First-principles data

With r²SCAN, we obtain for copper bismuth telluride (CuBiTe2) (R-3m) (at p = 3 GPa) a lattice parameter a of 4.168 angstrom, a unit-cell edge length c of 20.47 angstrom, a density ρ of 8.534 g/cm³, an avg. NN distance rNN of 2.879 angstrom, a smallest first-neighbour distance of bismuth of 3.118 angstrom and a first-shell Bi bond distance (max.) of 3.118 angstrom. Calculations on TiCl4 (P2/c) (on the lattice of HfCl4) with r²SCAN (remark: doubtful) yield a mh* (harmonic average over directions) of 2.271 mₑ. With r²SCAN+D3(BJ), we obtain for scandium indium telluride (ScInTe3) (P3m1) a mh* (harmonic average over directions) of 0.630 mₑ. Calculations on lanthanum titanium aluminum oxide (La3Ti2AlO9) (P4/mmm) (-1% isotropic strain within the (100) plane) with r²SCAN yield an electronic density of states near the Fermi level (within about 0.4 eV) of 0.308 states/eV per atom, a ΔE vs. the undeformed cell of 3.088 meV/atom and a ⟨σ∥⟩ (tension positive) of -4.204 GPa. Calculations on a two-dimensional crystal of ordered Cd0.5Hg0.5Br2 (uniaxially strained in-plane by +0.8%, normal to a shortest lattice vector) with HSE06@PBE yield a theoretical band-gap energy of 3.24 eV. In the lab, unstrained GaSb (sphalerite, F-43m) shows a band gap of 0.68 eV (298 K). With HSE06@PBE, we obtain for zinc-blende GaSb (F-43m) (under uniaxial strain of -1.6% in the [001] direction) a theoretical band-gap energy of 0.92 eV. With MACE-MPA-0 (machine-learned potential), we obtain for intermetallic TaCoAl (Cmmm) (at p = 4.5 GPa) (remark: doubtful: it relaxed to a cell whose proportions differ from the given one's by over 8%) a volume per atom of 13.9 Å3/atom. Experiment gives unstrained MnSe (NaCl type, Fm-3m) a band gap of 2.5 eV. Calculations on manganese selenide (MnSe) (R-3m) (keeping the MnS lattice) with PBEsol yield a theoretical band-gap energy of 0.00 eV. Calculations on a sheet of InGaS2 (+1.5% uniaxial strain in its plane, at right angles to a shortest lattice vector) with MS2 yield a theoretical Eg^dir of 2.370 eV. Calculations on copper cadmium tin oxide (Cu2CdSnO4) (C2/m) (-3.6% isotropic strain within the (100) plane) with PBE+D3 yield a ΔE vs. the undeformed cell of 19.42 meV/atom and a ⟨σ∥⟩ (tension positive) of -6.325 GPa. With HSE06@PBE, we obtain for strontium bismuth tantalum oxide (Sr2BiTaO6) (Pmm2) a theoretical Eg^dir of 3.262 eV. Calculations on NbWTe4 (Pmn21) (+1.2% biaxial strain in the (100) plane) with PBE+D3(BJ) yield a lattice parameter a of 3.481 angstrom, a b-axis lattice constant of 6.543 angstrom, a unit-cell edge length c of 13.32 angstrom, a density ρ of 8.614 g/cm³, an avg. NN distance rNN of 2.763 angstrom and a smallest first-neighbour distance of niobium of 2.757 angstrom. With PW91, we obtain for ordered Zr0.5Ti0.5Si0.75Ge0.25 (Pm) an electronic density of states near the Fermi level (within about 0.2 eV) of 0.366 states/eV per atom. With LDA, we obtain for ordered ScAl0.5Ga0.5O3 (R3) (+3.6% isotropic strain within the (0001) plane) a mh* (harmonic average over directions) of 0.922 mₑ. With r²SCAN, we obtain for Zr3CN (R-3) (under uniaxial strain of +0.8% in the [0001] direction) a strain averaged over the two transverse directions of -0.190 %. Calculations on CsCl-type CoBe with PBE (remark: without LO-TO splitting) yield a highest Γ-point phonon frequency of 521 cm-1. With LDA, we obtain for Y2CrMnO6 (P-6m2) (remark: doubtful: it includes the strain energy of another functional's geometry) a formation energy from the elements of -3.08 eV per atom. With PW91, we obtain for Bi2YO4Br (P4/mmm) a theoretical Eg^dir of 1.752 eV. With PET-OMat-S (machine-learned potential), we obtain for Ir3CoAl6 (P3m1) a formation energy from the elements of -0.70 eV per atom. Calculations on intermetallic LaGa2 (P6/mmm) (-0.75% isotropic strain within the (0001) plane) with PET-OMat-S (machine-learned potential) yield a wavenumber of the lowest-lying optical phonon at the Brillouin zone centre (negative if imaginary) of 52.82 cm-1. Calculations on intermetallic TiMoAl4 (Amm2) (-2% isotropic strain within the (010) plane) with RPBE yield a theoretical band-gap energy of 0.00 eV. With PBEsol, we obtain for ordered Zr0.25Ti1.75N (Cm) (-2% isotropic strain within the (001) plane) a lattice parameter a of 9.743 angstrom, a b-axis lattice constant of 5.963 angstrom, a unit-cell edge length c of 5.074 angstrom, a density ρ of 5.437 g/cm³, an avg. NN distance rNN of 2.049 angstrom and a smallest first-neighbour distance of zirconium of 2.162 angstrom. With r²SCAN+rVV10, we obtain for Sn3HfS3Se5 (P3m1) (remark: doubtful: it includes the strain energy of another functional's geometry) a formation energy from the elements of -0.78 eV per atom. With rVV10, we obtain for Pb2Si6C7Ge (P3m1) (-2.4% isotropic strain within the (0001) plane) a theoretical band-gap energy of 0.00 eV. Calculations on NbSTe (F-43m) with PBEsol (remark: doubtful: the cell is unstable against strain in DFT) yield a C11 of 16.23 GPa, a C12 of 57.68 GPa and a C44 of -15.38 GPa. Experimentally, Cr2O3 (corundum, R-3c) has a smallest direct gap of 3.2 eV (film, 300 K, UV-Vis-IR absorption). With LAK, we obtain for chromium oxide (Cr2O3) (R-3c) (+1% isotropic strain within the (0001) plane) a theoretical Eg^dir of 2.870 eV. Calculations on TaNSe (P21/c) (under uniaxial strain of -1.6% in the [010] direction) with r²SCAN yield a first-shell Se bond distance (max.) of 3.484 angstrom. Calculations on Hg3S2Se (P3m1) (at p = 6 GPa) with PBE (remark: without LO-TO splitting) yield a highest Γ-point phonon frequency of 292 cm-1. When InN (P63mc) is measured, the volume is 15.39 Å³/atom (diffraction). With LDA, we obtain for zinc-blende InN a volume per atom of 15.4 Å3/atom. With PBEsol, we obtain for TiSiO4 (Cmmm) (-1.5% biaxial strain in the (010) plane) (remark: without LO-TO splitting) a highest Γ-point phonon frequency of 878 cm-1. With PBE, we obtain for ordered Hf0.5Ti0.5PtS4 (C2/m) (remark: doubtful: the gap is so narrow that the bands may be inverted) a conduction-band effective mass of 0.45 mₑ. Experimentally, Au (Fm-3m) has a shear modulus of 27 GPa, a Young's modulus of 78.5 GPa (300 K), a C11 of 192.3 GPa (single crystal, 300 K, adiabatic) and a C12 of 163 GPa (fcc, 298 K). With PBE, we obtain for Au (Fm-3m) an electronic density of states near the Fermi level (within about 0.2 eV) of 0.291 states/eV per atom, a mean magnitude of the group velocity on the Fermi surface of 13.30 10⁵ m/s, a GH of 18.72 GPa, an aggregate Young's modulus Y (VRH) of 53.78 GPa, a C11 of 155.5 GPa and a C12 of 133.5 GPa.